Simulation summary

Fe3 Mn3 Ni4 (space group P4/mmm) / PET-OMat-S (machine-learned potential) / volume: 11.2 Å³ per atom
silver aluminum telluride (space group I$\bar{4}$2d), +0.8% biaxial strain in the (001) plane / rev-vdW-DF2 / hole mass (harmonic mean over directions): 0.240 m_e / energy relative to the unstrained cell: 0.512 meV/atom / mean in-plane stress, positive in tension: 0.326 GPa
Al1 Fe2 Mo1 (space group I4/mmm) / DFT (r2SCAN) / magnetic moment: 0.00 μB per atom
Ge2STe (space group Cm), at 4 GPa / WC / calculated band gap: 0.30 eV
cubic SrNbO$_3$, +1% uniaxial strain along [001] / DFT-PBEsol / volume: 13.0 Å³ per atom; vs observed: unstrained SrNbO3 (Pnma): volume = 13.07 Å³/atom (diffraction)
rutile-type rhodium dioxide / DFT-PBEsol / density: 7.299 g/cm³ / mean distance to the nearest neighbour: 1.939 Å / lattice constant a: 4.465 Å / lattice constant c: 3.079 Å / mean distance from the Rh site to its 6 nearest neighbours: 1.955 Å; vs observed: density = 7.2 g/cm³ (tetragonal, 298 K), a = 4.487, c = 3.089 Å (powder X-ray diffraction)
Ge2 Sn3 (space group P4/mbm) / SevenNet-l3i5 (machine-learned potential) / volume: 24.6 Å³ per atom
S1 Se3 V1 W1, free-standing 2D crystal / DFT (r2SCAN) / density of states within about 0.2 eV of the Fermi level: 0.596 states/eV per atom
Mn3 O6 Ti1 (space group R3) / PET-OMat-S (machine-learned potential) / lowest optical phonon at the zone centre (negative if imaginary): 147.8 cm⁻¹
In1 O3 Sc1 (space group Cm) / DFT-PBEsol / hole mass (harmonic mean over directions): 3.008 m_e
Bi1 In1 Ni2 (space group P4mm), at 12 GPa / DFT (r2SCAN) / density of states within about 0.2 eV of the Fermi level: 0.371 states/eV per atom / mean Fermi velocity: 5.920 10⁵ m/s
Pb4 S5 Sb2 Te2 (space group R$\bar{3}$m), -2.4% uniaxial strain along [1-100] / rev-vdW-DF2 / volume: 27.5 Å³ per atom